- tetragonal GeO2: HSE06@PBE calculated bandgap energy 2.96 eV; vs experiment: band gap = 4.68 eV (rutile, 10 K, optical absorption)
- cubic cesium copper molybdenum sulfide CsCuMoS4 in No. 216: HSEsol calculated bandgap energy 2.30 eV
- Na2FCl in R-3m: AM05 calculated bandgap energy 4.37 eV
- tetragonal Ca3H2I4 in No. 139, at 6 GPa: r2SCAN calculated bandgap energy 2.11 eV
- TaWMo2 in P2/m, -1% biaxial strain in the (001) plane: PBEsol+SOC calculated bandgap energy 0.00 eV
- tetragonal Ga2TeS in No. 123, at 4 GPa: PBE calculated bandgap energy 0.00 eV
- trigonal gallium aluminum nitride GaAlN2 in No. 156: GW (G0W0@PBE) calculated bandgap energy 4.06 eV
- rhombohedral Ti7C3N4 in No. 160, -1.5% biaxial strain in the (11-20) plane: r2SCAN calculated bandgap energy 0.00 eV
- monoclinic Sb2O5 in No. 14: B3LYP calculated bandgap energy 2.09 eV; vs experiment: Sb2O5 (phase not stated): band gap = 3.0 eV (anodic passive film on the metal)
- trigonal Sr3SiSe in No. 156: PBE calculated bandgap energy 0.52 eV
- tetragonal barium lead hafnium oxide BaPbHf2O6 in No. 123: PBE calculated bandgap energy 3.54 eV
- AgBP2S6, isolated sheet, -0.75% biaxial strain in its plane: PBEsol+D3 (remark: doubtful: it relaxed to a cell whose proportions differ from the given one's by over 8%) calculated bandgap energy 1.16 eV
- orthorhombic Gd2OSe2 in No. 62: LDA calculated bandgap energy 1.13 eV
- CdPTe3 in C2/m: HSE06@PBE calculated bandgap energy 0.93 eV
- monoclinic tin hafnium oxide SnHf3O8 in No. 12: HSE06@PBE calculated bandgap energy 4.36 eV
- rhombohedral strontium aluminum hafnium oxide SrAl2HfO6 in No. 155: HSE06@PBE calculated bandgap energy 5.49 eV
- orthorhombic HfGeSi2O8 in No. 17: HSE06@PBE calculated bandgap energy 5.54 eV
- tetragonal HfSiO4 in No. 119, -1.5% biaxial strain in the (001) plane: RPBE calculated bandgap energy 3.94 eV; vs experiment: unstrained HfSiO4 (amorphous): band gap = 6.0 eV
- trigonal scandium gallium aluminum nitride Sc3Ga2AlN6 in No. 156, +3% biaxial strain in the (0001) plane, other dimensions held: PBE calculated bandgap energy 2.08 eV
- trigonal indium gallium sulfide InGa3S4 in No. 156, on the lattice of InGa3Se4: HSE06 calculated bandgap energy 1.41 eV
- tetragonal ZrGeO4 in No. 115, on the lattice of ZrTiO4: PBEsol calculated bandgap energy 0.80 eV
- tetragonal yttrium silver telluride YAgTe2 in No. 113, +2% uniaxial strain along [110]: PBE0@PBE calculated bandgap energy 2.26 eV
- MgHgI4 in P-4m2, +1.5% biaxial strain in the (001) plane, other dimensions held: GW (G0W0@LDA) calculated bandgap energy 2.90 eV
- SbPO5 in Cc, on the lattice of AsPO5: PBE+D3(BJ) calculated bandgap energy 1.67 eV
- trigonal In4TeSeS2 in No. 156: PBE+D3(BJ) calculated bandgap energy 0.23 eV
- tetragonal tantalum carbide Ta4C5 in No. 87, -1% biaxial strain in the (001) plane: LDA calculated bandgap energy 0.00 eV
- orthorhombic lead titanium tin oxide Pb2TiSnO6 in No. 25, +0.75% biaxial strain in the (001) plane: r2SCAN calculated bandgap energy 2.71 eV
- beta-quartz SiO2: r2SCAN calculated bandgap energy 6.21 eV; vs experiment: SiO2 (α-quartz, P3121): band gap = 8.9 eV
- trigonal Si3Ge5 in No. 156: LDA calculated bandgap energy 0.32 eV
- tetragonal TeMoO6 in No. 123, at 4.5 GPa: HSE06 calculated bandgap energy 1.94 eV
- Pb4Sn3Te7 in C2/m, +1% uniaxial strain along [100]: HSE06@PBE calculated bandgap energy 0.65 eV
- rhombohedral magnesium cadmium mercury oxide Mg2CdHg3O6 in No. 146, +1% biaxial strain in the (0001) plane: HSE06+D3(BJ) calculated bandgap energy 0.70 eV